First-principles data

Task: estimate the HSE06 result for Ge₃SeTe₂ (Pmmn, no. 59) (ε_biax = -1% in the (100) plane).
Answer: computed direct band gap 0.665 eV, strain energy 1.468 meV/atom and average in-plane normal stress (+ tensile, − compressive) -0.771 GPa

In the lab, unstrained BiOF (matlockite (PbFCl) type, P4/nmm) shows a band gap of 3.6 eV.
Q: What does r²SCAN give for BiOF (R3̄m, no. 166) (lattice parameters set to HoOF values)?
A: The computed direct band gap is 3.687 eV.

Q: What does GW (G₀W₀@r2SCAN) give for LaNaSeSO₈ (P3m1, no. 156) (lattice parameters set to LaAgSeSO₈ values)?
A: The computed direct band gap is 7.583 eV.

Task: estimate the PBEsol+U result for PbGe3SSe3 (Cm).
Answer: computed direct band gap 0.216 eV

Task: estimate the HSEsol result for Mg2HgZn2S5 (I-4m2) (on the lattice of Mg2HgZn2Se5).
Answer: computed direct band gap 1.949 eV

Q: What does HSE06 give for SbVO₄ (Cmc2₁, no. 36) (lattice parameters set to SbNbO₄ values)?
A: The computed direct band gap is 3.351 eV.

Experiment gives unstrained GaSe (P63/mmc) a smallest direct gap of 1.97 eV (powder, diffuse reflectance).
Q: What does HSE06+D3 give for beta-GaSe (P6₃/mmc, no. 194) (+0.5% uniaxial deformation along [0001])?
A: The computed direct band gap is 1.962 eV, the median optical excitation energy is 5.853 eV, the strain energy is 0.049 meV/atom and the σ (uniaxial, tension positive) is 0.068 GPa.

Task: estimate the optB86b-vdW result for C₇H₈S (P2₁, no. 4) (at 4 GPa).
Answer: computed direct band gap 3.230 eV

Q: What does PBEsol give for BaNa2GeSSe3 (Cm) (+1% biaxial strain in the (001) plane)?
A: The computed direct band gap is 1.544 eV.

Task: estimate the rVV10 result for Ge₂H₇N₃O₂ (P1̄, no. 2).
Answer: computed direct band gap 3.109 eV

Q: What does RS-DDH give for ZrMo₂O₈ (C2/m, no. 12)?
A: The computed direct band gap is 4.970 eV.

Q: What does HSE12s give for stannite Cu2CdSiTe4 (I-42m)?
A: The computed direct band gap is 1.424 eV and the hole effective mass (harmonic mean over directions) is 0.242 m0.

Task: estimate the B1WC result for C₂₆H₁₆O₂ (P2₁/c, no. 14).
Answer: computed direct band gap 2.683 eV

Q: What does DD-PBE0 give for CsCa₂BiO₅ (Immm, no. 71)?
A: The computed direct band gap is 3.760 eV.

Q: What does DD-r2SCANH give for C₇H₁₀N₂O₂ (P1̄, no. 2) (at 4 GPa)?
A: The computed direct band gap is 7.486 eV.

Task: estimate the LDA result for InBiSe₂ (R3m, no. 160) (uniaxial strain ∥ [11̄00]: +1.5%, transverse dimensions constant) (remark: doubtful: the k-points may have missed a band edge, or a crossing of bands).
Answer: computed direct band gap 0.382 eV

Task: estimate the HSE06 result for PbBi2O6 (P-31m).
Answer: computed direct band gap 2.009 eV and hole effective mass (harmonic mean over directions) 0.592 m0

Q: What does HSE06 give for CaAgBi (P6₃mc, no. 186) (at 4 GPa)?
A: The computed direct band gap is 0.335 eV.

Task: estimate the HSE06 result for PbZrO₃ (R3̄, no. 148) (+0.5% uniaxial deformation along [0001]) (remark: doubtful: it relaxed to a cell whose proportions differ from the given one's by over 8%).
Answer: computed direct band gap 4.896 eV, hole effective mass (harmonic mean over directions) 0.679 m0, strain energy 0.412 meV/atom and σ (uniaxial, tension positive) 0.065 GPa

Q: What does vdW-DF-cx give for HfPtO₄ (C2/m, no. 12)?
A: The computed direct band gap is 1.722 eV.

Q: What does TM give for MgCu₂SnTe₄ (I4̄2m, no. 121)?
A: The computed direct band gap is 0.332 eV.

Q: What does GW (G₀W₀@HSE06) give for C₆H₁₆O₁₄ (P1̄, no. 2)?
A: The computed direct band gap is 8.834 eV.

Q: What does LDA give for Al₅P₃As₂ (C2, no. 5)?
A: The computed direct band gap is 1.778 eV.

When unstrained Cu2ZnSnSe4 (tetragonal, I-4) is measured, the band gap is 1.0 eV.
Task: estimate the HSE06 result for kesterite-type Cu₂ZnSnSe₄ (-3% uniaxial deformation along [100]).
Answer: computed direct band gap 0.746 eV

Q: What does r²SCAN give for K₂ScInO₄ (P6̄m2, no. 187) (+2% biaxial strain parallel to (0001), zero out-of-plane strain)?
A: The computed direct band gap is 2.803 eV.

Task: estimate the optB88-vdW result for bromoform (CHBr₃) (P6₃, no. 173).
Answer: computed direct band gap 3.778 eV

Q: What does HSE06 give for SrCaF₄ (Cmcm, no. 63)?
A: The computed direct band gap is 7.449 eV.

In the lab, Cd0.5Zn0.5S0.5Se0.5 (wurtzite, P63mc) shows a band gap of 2.43 eV (film, 300 K, optical transmission).
Q: What does WC give for CdZnSSe (P63mc)?
A: The computed direct band gap is 1.026 eV.

Experiment gives HgS (F-43m) an optical gap of 0.54 eV (film, absorption edge from transmission and reflection).
Task: estimate the ωB97X result for beta-HgS (F4̄3m, no. 216).
Answer: computed direct band gap 4.573 eV

Q: What does HSEsol give for PtBr₂I₂ (Cmmm, no. 65)?
A: The computed direct band gap is 1.118 eV.

Q: What does r²SCAN give for Cd₄Zn₄Se₇Te (Pmm2, no. 25) (+3% shear, axes [001] and [100])?
A: The computed direct band gap is 1.095 eV.

Task: estimate the HSE06 result for AlB₄N₅ (I4̄, no. 82).
Answer: computed direct band gap 6.088 eV and hole effective mass (harmonic mean over directions) 0.562 m0